chalcopyrite CdGeP2 (I-42d) | DD-RSH-CAM | computed widest gap near the Fermi level 1.685 eV | computed gap between filled and empty levels 1.685 eV; vs lab value: band gap = 1.8 eV
rhombohedral SnSb2Te4 (R-3m), Sb-site Y, 1 out of 8 | rev-vdW-DF2 | computed widest gap near the Fermi level 0.557 eV | computed gap between filled and empty levels 0.557 eV
GaAl5P4As2 (P3m1) | HSEsol | computed widest gap near the Fermi level 1.748 eV | computed gap between filled and empty levels 1.748 eV
Pb4Sn2Se5Te (P3m1), neutral Se-on-Sn antisite (site 2 of 2), 36-atom cell | HSE06 (remark: doubtful) | computed widest gap near the Fermi level 0.440 eV | computed gap between filled and empty levels 0.440 eV
monoclinic Al6P3As2Sb (Cm) | PBEsol | computed widest gap near the Fermi level 0.736 eV | computed gap between filled and empty levels 0.736 eV
tetragonal In2CdO4 (I41/amd) | TASK | computed widest gap near the Fermi level 2.577 eV | computed gap between filled and empty levels 2.577 eV
triclinic Ag2BaSiSTe3 (P1), Te-site Bi (site 3 of 3), doped with 8.33% bismuth | HSE06 (remark: doubtful) | computed widest gap near the Fermi level 0.497 eV
orthorhombic ordered Hf0.75Zr0.25O2 (Amm2), neutral vacancy on the O sublattice (site 4 of 6), 24-atom supercell | GW (G0W0@PBEsol) | computed widest gap near the Fermi level 2.818 eV | computed gap between filled and empty levels 2.533 eV
triclinic V5O12 (P1), neutral interstitial Li atom, 34-atom supercell | HSE06 | computed widest gap near the Fermi level 2.276 eV | computed gap between filled and empty levels 2.276 eV | net spin moment of the cell 3 μB | largest spin moment on one atom 0.784 μB
orthorhombic ZrPbSc2O6 (Pmn21), neutral vacancy on the Zr sublattice, 40-atom supercell | r2SCAN (remark: doubtful) | computed widest gap near the Fermi level 2.098 eV
α-MoO3, Mo-site As, doped with 25% arsenic | GW (G0W0@r²SCAN) | computed widest gap near the Fermi level 1.509 eV | computed gap between filled and empty levels 1.509 eV; vs lab value: undoped MoO3 (orthorhombic alpha-MoO3, Pnma): band gap = 3.2 eV
BaZrO3 (I4/mcm), Ca substituting for Zr, 8.33% Ca | HSE12s | computed widest gap near the Fermi level 4.634 eV | computed gap between filled and empty levels 0.157 eV | net spin moment of the cell 2 μB | largest spin moment on one atom 0.496 μB; vs lab value: undoped BaZrO3 (Pm-3m): band gap = 5.02 eV (powder, diffuse reflectance)
trigonal ordered Mg0.25Cd0.75S (P3m1), Mg-site Be, 1 out of 4 | r2SCAN | computed widest gap near the Fermi level 1.953 eV | computed gap between filled and empty levels 1.953 eV
monoclinic SnRb2Sb2 (C2/c) | r²SCAN+D3(BJ) | computed widest gap near the Fermi level 0.865 eV | computed gap between filled and empty levels 0.865 eV
tetragonal InAgGeO4 (I-4), neutral native O interstitial, 28-atom supercell | HSE06 (remark: doubtful) | computed widest gap near the Fermi level 0.736 eV
wolframite-type GaTaO4 (P2/c), Li substituting for Ga, 1 in 4 | PBEsol | computed widest gap near the Fermi level 3.554 eV | computed gap between filled and empty levels 0.000 eV; vs lab value: undoped GaTaO4 (P2/c): band gap = 4.61 eV (powder, diffuse reflectance)